Computed values

Crystal	Symmetry	Case	experiment	Theory	Remark	Result
Sn3CdO4	Cm	-	-	rev-vdW-DF2	-	direction-averaged hole mass m_h (harmonic mean) 1.521 m0
B1 silver(I) bromide	-	(111) in-plane biaxial strain of +1%, no out-of-plane cell relaxation	unstrained AgBr (Fm-3m): hole mass 0.79 m_e (single crystal, polaron mass; one of two values from band anisotropy, cyclotron resonance)	AM05	doubtful	direction-averaged hole mass m_h (harmonic mean) 0.551 m0
α-TeVO4	P21/c	+4.5% [100] uniaxial strain	-	DFT-PBE	doubtful	direction-averaged hole mass m_h (harmonic mean) 3.688 m0
cubic cesium lead tribromide	Pm-3m	-	CsPbBr3 (Pnma): hole mass 0.26 m_e (angle-resolved photoelectron spectroscopy)	PBE+SOC	-	direction-averaged hole mass m_h (harmonic mean) 0.118 m0
CdZn4S4Se	R3m	+1.5% biaxial strain in the (0001) plane	-	DFT-PBEsol	-	direction-averaged hole mass m_h (harmonic mean) 0.322 m0; energy difference ΔE with respect to the unstrained lattice 3.514 meV atom⁻¹; average of the two in-plane principal stresses (tension taken as positive) 1.941 GPa
jadeite (NaAlSi2O6)	C2/c	ε_biax = -1.5% in the (001) plane	-	DFT-PBE	doubtful	direction-averaged hole mass m_h (harmonic mean) 2.921 m0
Mg4ZnCdO6	Pm	ε_biax = -1% in the (001) plane	-	DFT-PBE	doubtful	direction-averaged hole mass m_h (harmonic mean) 1.528 m0
HfGe4SiN8	C2/m	-1.5% uniaxial strain along [001]	-	DFT-PBE	-	direction-averaged hole mass m_h (harmonic mean) 0.477 m0